Simulation summary

CaMgVI₆ in P312; r2SCAN+D3(BJ)+SOC; largest spin moment on one atom 2.658 μB; largest orbital moment on one atom, in size 0.016 μB
AcCuSeO₆ in P312; r2SCAN (remark: doubtful: two programs disagree under PBEsol); largest spin moment on one atom 1.009 μB
MnZn₂CoSe₄ in P-42m, -0.75% uniaxial strain along [001]; TM; largest spin moment on one atom 4.137 μB
manganese metagermanate in Pmma; HLE17 (remark: not the ground state); largest spin moment on one atom 4.613 μB [observed: MnGeO3 (orthopyroxene (enstatite type), Pbca): ordered moment = 4.37 μB (for Mn, 1.1 K, first Mn sublattice, neutron diffraction)]
Nd₆IrO₁₂ in R-3; HSE06 (remark: doubtful); largest spin moment on one atom 2.787 μB
SrMo2O4 in I41/amd; LDA+U; largest spin moment on one atom 2.472 μB
CaVZnF₆ in P312; CAM-B3LYP; largest spin moment on one atom 2.453 μB
Pr₂AlNiO₆ in R-3; PBEsol; largest spin moment on one atom 1.591 μB
γ-nickel orthosilicate, -0.8% biaxial strain in the (110) plane; r2SCAN; largest spin moment on one atom 1.681 μB; energy relative to the unstrained cell 1.461 meV/atom; mean in-plane stress, positive in tension -3.177 GPa [observed: unstrained Ni2SiO4 (Pnma): ordered moment = 2.03 μB (for Ni, 2 K, neutron powder diffraction)]
plutonium trichloride in P6₃/m, +1.5% biaxial strain in the (0001) plane; SOGGA; largest spin moment on one atom 4.999 μB; energy relative to the unstrained cell 1.506 meV/atom; mean in-plane stress, positive in tension 0.718 GPa
SrMn2Sb2 in P-3m1, -2% biaxial strain in the (0001) plane; HISS (remark: not the ground state; doubtful: it relaxed to a cell whose proportions differ from the given one's by over 8%); largest spin moment on one atom 4.721 μB; energy relative to the unstrained cell 7.710 meV/atom; mean in-plane stress, positive in tension -2.150 GPa
orthorhombic CuGeO3 in Pmma, -1% uniaxial strain along [010]; TPSSh (remark: not the ground state); largest spin moment on one atom 0.701 μB